{"formula": "zinc-blende ZnS", "sg": "F-43m", "case": "(110) surface, 9.6 Å film", "xc": "HSE06@PBE", "ionization potential [eV]": 6.90, "experimental value": "ionisation energy = 7.5 eV ((110) face, photoemission)"}